Simulation summary

Within MEAM (force field), Fe₂CoNi₂ intermetallic (#107) is found to have a lowest optical phonon at the zone centre (negative if imaginary) of 97.95 cm⁻¹.

Within GGA-PBE, the (110) surface of Ba2ZnMoO6 (Fm-3m) (5.8 Å film) is found to have a mean distance to the nearest neighbour of 2.069 Å, a distance between the film's outermost nuclei of 5.333 Å and a shortest distance between two atoms of 1.772 Å.

HfSiO₄ (#141) was studied in HSE06@PBE, where its calculated band gap equals 7.5 eV. In experiments on HfSiO4 (amorphous), the band gap is 6.0 eV.

Within GGA-PBEsol, the (110) surface of strontium boride (SrB₆) (#221) (slab thickness = 5.9 Å) (remark: doubtful) is found to have a work function of 4.9 eV. In the lab, SrB6 (Pm-3m) shows a work function of 2.67 eV (thermionic emission).

V_O⁰ (site 4 of 9) in wollastonite-1A (CaSiO₃) (30-site supercell) was studied in r²SCAN, where its mean outward shift of the defect site's first shell of neighbours equals -0.136 Å and its largest shift of a host atom equals 0.149 Å.

Sc₃BiO₄Se₂ (#38) was studied in GGA-PBEsol, where its volume equals 15 Å³/atom.

ordered Rb₀.₅K₀.₅H (#166) was studied in GGA-PBE, where its shear modulus (Hill average) equals 9.56 GPa, its Young's modulus (Hill average) equals 22.98 GPa, its elastic constant C11 equals 25.08 GPa, its elastic constant C12 equals 6.56 GPa and its elastic constant C13 equals 6.87 GPa.

Within GGA-PBE, NiCdSb4 (P21/c) is found to have a density of states within about 0.4 eV of the Fermi level of 0.555 states/eV per atom.

Sc_Zr (next to 6 Ge and 4 Si) in ZrTiSi₂Ge₂ (#3) (1 out of 4) was studied in PW91 (remark: doubtful: it includes the strain energy of another functional's geometry), where its substitution energy equals 0.3 eV.

Within vdW-DF2, the (110) surface of lithium gallium selenide (LiGaSe₂) (#122) (slab thickness = 4.2 Å) is found to have an electron affinity of 3.5 eV.

Within rev-vdW-DF2, V_Se⁰ (next to 3 Mo) in WMoSe₂Te₂ (#156) (24-site supercell) is found to have a mean outward shift of the defect site's first shell of neighbours of -0.041 Å and a largest shift of a host atom of 0.049 Å.

The (110) surface of sodium silver oxide (NaAgO) (#216) (slab thickness = 8.1 Å) was studied in SevenNet-l3i5 (machine-learned potential), where its surface energy equals 0.2 J/m2.

The (112̄0) surface of titanium niobium indium carbide (TiNbInC) (#187) (slab thickness = 4.7 Å) was studied in GGA-PBEsol (remark: doubtful: it includes the strain energy of another functional's geometry), where its surface energy equals 2.4 J/m2.

The (110) surface of rutile TiO₂ (slab thickness = 6.4 Å) was studied in r²SCAN+rVV10, where its ionization energy equals 7.8 eV. Measurements on it find an ionisation energy of 8.2 eV ((110) face).

Within GGA-PBE, Mn substituting for Si (next to 4 Ge) in Ge2Si (C2/m) (25% Mn) is found to have a calculated gap between filled and empty levels of 0.000 eV.

The (100) surface of lanthanum iron silicide (LaFeSi) (#129) (slab thickness = 4.0 Å) was studied in r²SCAN (remark: doubtful), where its surface energy equals 1.4 J/m2.

Al₂NAs (#156) was studied in MACE-MPA-0 (machine-learned potential), where its volume equals 16 Å³/atom.

The (101̄0) surface of hcp Ru (#194) (slab thickness = 14.0 Å) was studied in GGA-PBE, where its density of states within about 0.2 eV of the Fermi level equals 1.183 states/eV per atom.

Within LDA, a (001)-oriented slab of CoAl₅ intermetallic (slab thickness ca. 13 Å, Miller indices {111} in the underlying cubic lattice, In substitution at the outermost Al positions) is found to have a work function of 4.3 eV.

The (112̄0) surface of lanthanum cobalt germanide (LaCo₂Ge) (#166) (slab thickness = 8.1 Å) was studied in r²SCAN, where its surface energy equals 1.4 J/m2.

The (010) surface of Ga₃AlAs₂Bi₂ (#8) (slab thickness = 8.6 Å) was studied in GGA-PBE, where its electron affinity equals 3.8 eV.

Within GGA-PBEsol, the (112̄0) surface of ordered Sr₀.₂Ca₀.₈S (#166) (slab thickness = 6.1 Å) is found to have a mean distance to the nearest neighbour of 2.785 Å, a distance between the film's outermost nuclei of 4.110 Å and a shortest distance between two atoms of 2.722 Å.

The (010) surface of WMo2 (Fmmm) (11.1 Å film) was studied in GGA-PBE (remark: doubtful: it includes the strain energy of another functional's geometry), where its surface energy equals 2.9 J/m2.

Mn_Nb⁰ in ordered Ta₀.₅Nb₀.₅Mn₂ (#216) (24-site supercell) was studied in r²SCAN, where its density of states within about 0.4 eV of the Fermi level equals 0.861 states/eV per atom, its spin polarisation near the Fermi level equals 39.01 % and its largest spin moment on one atom equals 3.287 μB.

Within GGA-PBE, W_S⁰ in a sheet of tungsten sulfide (WS₂) (36-site supercell) is found to have a net spin moment of the cell of 2 μB and a largest spin moment on one atom of 1.226 μB.

scheelite-type AgReO₄ was studied in MACE-MPA-0 (machine-learned potential), where its energy of formation equals -1.4 eV/atom. Measurements on it find a formation enthalpy of -736.4 kJ/mol, or -1.272 eV per atom.

The (0001) surface of 2H-Ag (slab thickness = 4.7 Å) was studied in vdW-DF-C09, where its work function equals 4.7 eV. Measurements on Ag (Fm-3m) find a work function of 4.3 eV (bulk).

Within rev-vdW-DF2, V_P⁰ in TaNbAsP (#44) (36-site supercell) is found to have a density of states within about 0.4 eV of the Fermi level of 0.336 states/eV per atom.

An atomically thin sheet of cadmium manganese chloride (CdMnCl₄) (#12) (1-layer slab) was studied in HSE, where its ionization energy equals 7.9 eV.

ZrScAg₃Hg₃ intermetallic (#6) was studied in MACE-MPA-0 (machine-learned potential), where its energy of formation equals -0.1 eV/atom.

Within optB88-vdW, hafnium germanide (HfGe₂) (#63) is found to have a density of states within about 0.4 eV of the Fermi level of 0.273 states/eV per atom.

L21 Co₂ZnGe was studied in GGA-PBEsol, where its volume equals 11 Å³/atom.